Calculated properties

| compound | symmetry | method | remark | B/G ratio | longitudinal sound velocity vL [km s⁻¹] | sound velocity vT (shear mode) [km s⁻¹] | average elastic wave velocity vm [km s⁻¹] | Debye temperature θD [K] | theoretical minimum κL [W m⁻¹ K⁻¹] | experiment |
|---|---|---|---|---|---|---|---|---|---|---|
| Hf2ZrPd4As4 | Pm | r2SCAN | metallic, and in good metals electrons carry most of the heat | 2.44 | 4.61 | 2.37 | 2.66 | 302 | 0.76 | - |
| Co3Nb2Rh3 | Pmmm | r2SCAN | metallic, and in good metals electrons carry most of the heat | 2.10 | 5.92 | 3.20 | 3.57 | 446 | 1.2 | - |
| CdP4 | P21/c | r2SCAN | - | 1.98 | 5.32 | 2.92 | 3.26 | 353 | 0.82 | - |
| MoS3SeW | P3m1 | r2SCAN+rVV10 | - | 1.42 | 4.06 | 2.45 | 2.71 | 304 | 0.71 | - |
| ScZrCoRh | F-43m | r2SCAN | metallic, and in good metals electrons carry most of the heat | 2.12 | 5.58 | 3.01 | 3.35 | 390 | 0.99 | - |
| Ge6V6Zr | P6/mmm | r2SCAN | metallic, and in good metals electrons carry most of the heat | 1.40 | 6.66 | 4.03 | 4.45 | 539 | 1.4 | - |
| CsH2Na | P4/nmm | r2SCAN | - | 2.02 | 2.84 | 1.55 | 1.73 | 182 | 0.41 | - |
| Ge2Na2Se6Zn | I4/mcm | r2SCAN+rVV10 | - | 1.74 | 3.02 | 1.72 | 1.92 | 194 | 0.42 | - |
| FeO12TiV4 | C2 | r2SCAN+U | - | 1.58 | 5.43 | 3.18 | 3.53 | 440 | 1.1 | - |
| CoO6Pr2Pt | P21/c | r2SCAN+U | - | 3.21 | 5.44 | 2.55 | 2.87 | 368 | 1.1 | - |
| Ag3Ga8Tb3 | Immm | r2SCAN | metallic, and in good metals electrons carry most of the heat | 1.75 | 4.29 | 2.44 | 2.71 | 304 | 0.72 | - |
| B-type O3Sc2 | C2/m | r2SCAN | - | 2.24 | 8.55 | 4.53 | 5.06 | 676 | 2.0 | O3Sc2 (Ia-3): longitudinal speed of sound 8.803 km/s (polycrystal, 99.8% dense, ultrasonic pulse-echo), transverse speed of sound 4.801 km/s (polycrystal, 99.8% dense, ultrasonic pulse-echo) |
| GaMnRuTi | F-43m | r2SCAN | metallic, and in good metals electrons carry most of the heat | 2.78 | 5.16 | 2.54 | 2.86 | 353 | 0.98 | - |
| SbSe4V | C2/m | r2SCAN+rVV10 | - | 1.68 | 3.38 | 1.95 | 2.16 | 222 | 0.48 | - |
| Al6FeGa2 | P-62m | r2SCAN | metallic, and in good metals electrons carry most of the heat | 1.90 | 5.97 | 3.32 | 3.70 | 442 | 1.1 | - |
| C4FeYb2 | Ibam | r2SCAN | metallic, and in good metals electrons carry most of the heat | 1.85 | 4.66 | 2.61 | 2.91 | 369 | 1.0 | - |